{"compound": "MgAl7P7Te", "space_group": "No. 26", "method": "r²SCAN", "calculated Eg [eV]": 2.19}
{"compound": "CrO3 (chromium trioxide)", "space_group": "No. 2", "method": "r2SCAN+U+rVV10", "average volume per atom [Å³ per atom]": 12.3, "experiment": "CrO3 (Ama2): volume 14.71 Å³/atom (diffraction)"}
{"compound": "AuAlS2", "space_group": "No. 154", "method": "r2SCAN+rVV10", "formation energy [eV per atom]": -0.77}
{"compound": "Y2(CN2)3 (yttrium carbodiimide)", "space_group": "No. 12", "method": "GGA-PBE", "ρ_calc [g/cm3]": 3.46, "energy above the lowest-energy combination of other phases [meV/atom]": 23, "cohesive energy Ec [eV per atom]": 6.56}
{"compound": "Rb2BrCl", "space_group": "No. 166", "method": "GGA-PBE", "formation energy [eV per atom]": -1.88}
{"compound": "cubic SrVO3", "space_group": "No. 221", "method": "r2SCAN+U", "ρ_calc [g/cm3]": 5.45, "energy above the lowest-energy combination of other phases [meV/atom]": 11, "N(EF) [per eV per atom]": 0.27}
{"compound": "Sn2ClF7", "space_group": "No. 99", "method": "HSE06", "calculated direct band gap [eV]": 3.82}
{"compound": "K2WSe4 (potassium tetraselenotungstate)", "space_group": "No. 227", "method": "r²SCAN", "calculated Eg [eV]": 2.54}
{"compound": "Lu2BiOF7", "space_group": "No. 1", "method": "HSE06", "calculated Eg [eV]": 6.36}
{"compound": "CeRuAg2", "space_group": "No. 129", "method": "GGA-PBE", "magnetic moment [μB per atom]": 0.00}
{"compound": "CuNi4O8", "space_group": "No. 12", "method": "r2SCAN+U", "remark": "the magnetic order is undecided", "largest atom-resolved magnetic moment [Bohr magnetons]": 1.58, "magnetisation μ0M [T]": 0.09, "absolute value of the spin polarization at EF [%]": 100}
{"compound": "Ba6Mn2PdTe3O18", "space_group": "No. 164", "system": "transition: Néel", "method": "r2SCAN+U linear response", "linear-response MFA antiferromagnetic transition temperature T_N [K]": 207, "Weiss temperature from linear-response exchange parameters [K]": -206, "energy width of the spin-wave dispersion from a linear-response (LR) calculation [meV]": 116, "spin-wave velocity vsw from linear-response theory [km s⁻¹]": 13.0}
{"compound": "Cs3Cu3Se4", "space_group": "No. 71", "system": "spin polarization neglected", "method": "r²SCAN", "ρ_calc [g/cm3]": 4.85, "cohesive energy Ec [eV per atom]": 3.12, "N(EF) [per eV per atom]": 0.47}
{"compound": "KNaGe2H6", "space_group": "No. 8", "method": "r²SCAN", "magnetic moment [μB per atom]": 0.00}
{"compound": "ScFe2B2", "space_group": "I4/mmm", "method": "r²SCAN", "average volume per atom [Å³ per atom]": 10.4}
{"compound": "double perovskite Sr2CaWO6", "space_group": "No. 14", "method": "GGA-PBE", "formation energy [eV per atom]": -2.81}